DFT results

At the PBE level, GeLaYO₄ (I4mm, #107) shows a density of 5.599 g/cm³, a mean distance to the nearest neighbour of 2.145 Å, a lattice constant a of 3.580 Å, a lattice constant c of 16.86 Å and a mean distance from the Ge site to its 6 nearest neighbours of 2.425 Å.
According to PBEsol, Li (Im-3m) (started as bcc) has a density of 0.568 g/cm³, a mean distance to the nearest neighbour of 2.977 Å, a lattice constant a of 3.437 Å and a shortest distance from Li to another atom of 2.977 Å. Experimentally, Li (Im-3m) has a density of 0.53 g/cm³ (bcc, 293 K) and a = 3.5 Å (bcc, 298 K).
At the PBE level, ScFe₅ intermetallic (P6/mmm, #191) shows a density of 6.756 g/cm³, a mean distance to the nearest neighbour of 2.477 Å, a lattice constant a of 4.829 Å, a lattice constant c of 3.946 Å and a mean distance from the Fe site to its first shell of neighbours of 2.415 Å.
According to PBEsol, elpasolite Cs₂NaLuCl₆ (Fm3̄m, #225) has a density of 3.800 g/cm³, a mean distance to the nearest neighbour of 2.813 Å, a lattice constant a of 10.57 Å and a mean distance from the Lu site to its 6 nearest neighbours of 2.560 Å. When it is measured, a = 10.655 Å (X-ray powder diffraction).
At the PBEsol level, ScAlO₃ (scandium aluminum oxide) (R32, #155) shows a density of 3.986 g/cm³, a mean distance to the nearest neighbour of 1.952 Å, a lattice constant a of 5.056 Å, a lattice constant c of 13.54 Å and a mean distance from the Al site to its 6 nearest neighbours of 1.949 Å. Experiment gives ScAlO3 (perovskite, Pnma) a density of 4.28 g/cm³.
At the PBE level, Pb2SnTiO6 (I4mm) shows a density of 7.533 g/cm³, a mean distance to the nearest neighbour of 2.036 Å, a lattice constant a of 5.482 Å, a lattice constant c of 9.931 Å and a mean distance from the Sn site to its 5 nearest neighbours of 2.050 Å.
At the PBE level, GaInBN₃ (P3m1, #156) shows a density of 5.911 g/cm³, a mean distance to the nearest neighbour of 1.786 Å, a lattice constant a of 3.137 Å, a lattice constant c of 7.822 Å and a mean distance from the In site to its 4 nearest neighbours of 2.103 Å.
According to PBEsol, Li₂InPb intermetallic (Fm3̄m, #225) has a density of 6.927 g/cm³, a mean distance to the nearest neighbour of 2.968 Å, a lattice constant a of 6.855 Å and a mean distance from the In site to its 8 nearest neighbours of 2.968 Å.
According to PBEsol, Mn₂OS (P4̄m2, #115) has a density of 4.482 g/cm³, a mean distance to the nearest neighbour of 2.047 Å, a lattice constant a of 3.569 Å, a lattice constant c of 4.593 Å and a mean distance from the S site to its 4 nearest neighbours of 2.339 Å.
At the PBEsol level, GeIn₂S₂Te₂ (I4̄m2, #119) shows a density of 5.978 g/cm³, a mean distance to the nearest neighbour of 2.659 Å, a lattice constant a of 5.814 Å, a lattice constant c of 10.22 Å and a mean distance from the In site to its 6 nearest neighbours of 2.847 Å.
At the PBEsol level, CuRuSeTe (R3m, #160) shows a density of 8.544 g/cm³, a mean distance to the nearest neighbour of 2.549 Å, a lattice constant a of 3.689 Å, a lattice constant c of 18.37 Å and a mean distance from the Ru site to its 6 nearest neighbours of 2.598 Å.
At the PBE level, CdSnSeTe (P3m1, #156) shows a density of 5.244 g/cm³, a mean distance to the nearest neighbour of 2.805 Å, a lattice constant a of 4.947 Å, a lattice constant c of 6.539 Å and a mean distance from the Sn site to its 4 nearest neighbours of 2.908 Å.
At the PBE level, Ta2O5 (Cmmm) shows a density of 7.401 g/cm³, a mean distance to the nearest neighbour of 1.951 Å, a lattice constant a of 3.877 Å, a lattice constant b of 13.14 Å, a lattice constant c of 3.894 Å and a shortest distance from Ta to another atom of 1.917 Å. In the lab, Ta2O5 (orthorhombic) shows a density of 8 g/cm³.
At the PBE level, CdHg₃S₄ (cadmium mercury sulfide) (P3m1, #156) shows a density of 6.523 g/cm³, a mean distance to the nearest neighbour of 2.589 Å, a lattice constant a of 4.235 Å, a lattice constant c of 13.81 Å and a mean distance from the Hg site to its 4 nearest neighbours of 2.597 Å.
According to PBE+D3(BJ), V3ReS8 (Pmm2) has a density of 5.004 g/cm³, a mean distance to the nearest neighbour of 2.339 Å, a lattice constant a of 3.110 Å, a lattice constant b of 11.77 Å, a lattice constant c of 5.398 Å and a mean distance from the V site to its 6 nearest neighbours of 2.336 Å.
At the PBE level, InBi intermetallic (P6₃/mmc, #194) shows a density of 8.435 g/cm³, a mean distance to the nearest neighbour of 3.178 Å, a lattice constant a of 4.333 Å, a lattice constant c of 7.841 Å and a shortest distance from Bi to another atom of 3.178 Å.
At the PBE+D3(BJ) level, MgB2Br8 (P-3m1) (at 8 GPa) shows a density of 4.921 g/cm³, a mean distance to the nearest neighbour of 2.034 Å, a shortest distance from Br to its first shell of neighbours of 1.929 Å, a longest distance from Br to its first shell of neighbours of 2.019 Å and a change in volume of -30.55 %.
According to PBEsol, rock-salt AlAs (Fm3̄m, #225) has a density of 4.675 g/cm³, a mean distance to the nearest neighbour of 2.626 Å, a lattice constant a of 5.251 Å and a shortest distance from Al to another atom of 2.626 Å. In the lab, AlAs (zincblende, F-43m) shows a density of 3.7 g/cm³ (298 K).
At the PBE level, Fe₂Mo intermetallic (P6₃/mmc, #194) (remark: doubtful) shows a density of 9.418 g/cm³, a mean distance to the nearest neighbour of 2.442 Å, a lattice constant a of 4.662 Å, a lattice constant c of 7.781 Å and a mean distance from the Mo site to its 16 nearest neighbours of 2.782 Å. As measured, Fe2Mo (P63/mmc) has a = 4.755, c = 7.767 Å (hexagonal Laves).
According to PBEsol, HfWSi₄ (hafnium tungsten silicide) (P2/c, #13) has a density of 9.059 g/cm³, a mean distance to the nearest neighbour of 2.531 Å, a lattice constant a of 4.775 Å, a lattice constant b of 8.705 Å, a lattice constant c of 4.828 Å and a β of the conventional cell of 119.9 °.
At the rev-vdW-DF2 level, InBN₂ (Pmm2, #25) shows a density of 5.088 g/cm³, a mean distance to the nearest neighbour of 1.602 Å, a lattice constant a of 2.864 Å, a lattice constant b of 6.293 Å, a lattice constant c of 5.565 Å and a mean distance from the In site to its 3 nearest neighbours of 2.033 Å.
According to PBE, H₂HfTeO₆ (R3̄, #148) has a density of 7.211 g/cm³, a mean distance to the nearest neighbour of 1.571 Å, a lattice constant a of 4.686 Å, a lattice constant c of 14.68 Å and a mean distance from the Te site to its 6 nearest neighbours of 1.958 Å.
According to PBE, IrIn6Sn2O8 (Fm-3m) has a density of 7.353 g/cm³, a mean distance to the nearest neighbour of 2.182 Å, a lattice constant a of 10.40 Å and a mean distance from the Sn site to its 4 nearest neighbours of 2.057 Å.
At the PBEsol level, FeCoNi2 (Pmmm) shows a density of 9.104 g/cm³, a mean distance to the nearest neighbour of 2.422 Å, a lattice constant a of 2.439 Å, a lattice constant b of 3.551 Å, a lattice constant c of 4.890 Å and a mean distance from the Ni site to its 12 nearest neighbours of 2.465 Å.